Calculated properties

Calculations on Br3Cd2Cl3Cs2 in P-6m2 ((10-10) plane strained biaxially by +3%) with LDA yield a computed band gap of 2.80 eV.

Experimentally, HfTiO4 (orthorhombic, Pbcn) has an optical gap of 3.42 eV (film, as deposited, indirect allowed transition, XPS Hf:Ti 0.48:0.52, optical absorption). With HSE, we obtain for hafnium titanate in P-4m2 a computed band gap of 3.88 eV.

With WC, we obtain for hafnium germanate in P-4m2 a computed band gap of 0.93 eV.

Calculations on indium monochloride in Cmcm with GGA-PBE yield a computed band gap of 1.22 eV.

Calculations on Co3Pd in Imm2 (-1% uniaxial deformation along [100]) with r²SCAN yield a computed band gap of 0.00 eV.

With GGA-PBEsol, we obtain for Sc3InGa2N6 in P3m1 a computed band gap of 1.27 eV.

Measurements on Ba2BiO6Ta (R-3) find a band gap of 3.2 eV (film, 40 nm, optical absorption). With HSE06@PBE, we obtain for monoclinic Ba2BiO6Ta a computed band gap of 3.60 eV.

Calculations on HfS4Ti in P2/m (lattice fixed to that of HfZrS4) with GGA-PBE yield a computed band gap of 0.33 eV.